DFT results

## LaIrSi3 (I4mm)
MACE-MPA-0 (machine-learned potential) results
remark: without LO-TO splitting
top optical phonon: 367 cm-1

## InGaAlSb3 (P3m1, no. 156), +1% biaxial strain in the (0001) plane
PET-OMat-S (machine-learned potential) results
remark: without LO-TO splitting
top optical phonon: 299 cm-1

## nickel disilicide (Fm-3m, no. 225)
PBE results
remark: without LO-TO splitting
top optical phonon: 312 cm-1

## AlBNP (P-6m2)
vdW-DF-C09 results
remark: without LO-TO splitting
top optical phonon: 1034 cm-1

## CdSiPSb (R3m, no. 160)
PET-OMAD-S (machine-learned potential) results
remark: without LO-TO splitting
top optical phonon: 328 cm-1

## GeSi2O6 (C2), +3% uniaxial strain along [100]
r2SCAN results
remark: without LO-TO splitting
top optical phonon: 1117 cm-1

## YAlN2 (P3m1, no. 156)
PBEsol results
remark: without LO-TO splitting
top optical phonon: 753 cm-1

## magnesium iodide (R-3m, no. 166), -2.4% biaxial strain in the (0001) plane, other dimensions held
SevenNet-l3i5+D3(BJ) (machine-learned potential) results
remark: without LO-TO splitting
top optical phonon: 239 cm-1

## cadmoselite (cadmium selenide), -1.6% biaxial strain in the (0001) plane
PW91 results
remark: without LO-TO splitting
top optical phonon: 185 cm-1

## HgIn (R-3m), +2.4% biaxial strain in the (0001) plane, other dimensions held
r2SCAN results
remark: doubtful: the k-mesh, or the interpolation on it, may be too coarse; without LO-TO splitting
top optical phonon: 110 cm-1

## molybdenum phosphide (P-6m2, no. 187)
PBE results
remark: without LO-TO splitting
top optical phonon: 398 cm-1
experiment: highest zone-centre phonon 409 cm⁻¹ (single crystal, Raman at room temperature)

## GdPtBi (P4_2/mmc, no. 131)
SevenNet-0 (machine-learned potential) results
remark: without LO-TO splitting
top optical phonon: 135 cm-1
experiment: GdPtBi (half-Heusler, F-43m): highest zone-centre phonon 140 cm⁻¹ (single crystal, approximate, infrared-active transverse mode, 10-300 K, infrared reflectivity)

## molybdenum ditelluride, 2D slab
PET-OMat-S (machine-learned potential) results
remark: without LO-TO splitting
top optical phonon: 292 cm-1

## zinc blende gallium bismuthide, -3% biaxial strain in the (110) plane, other dimensions held
PBE results
remark: without LO-TO splitting
top optical phonon: 186 cm-1

## InAl3O6 (R-3)
MACE-MPA-0 (machine-learned potential) results
remark: without LO-TO splitting
top optical phonon: 735 cm-1

## PbBeSSe (Pmm2)
PET-OMat-S (machine-learned potential) results
remark: without LO-TO splitting
top optical phonon: 467 cm-1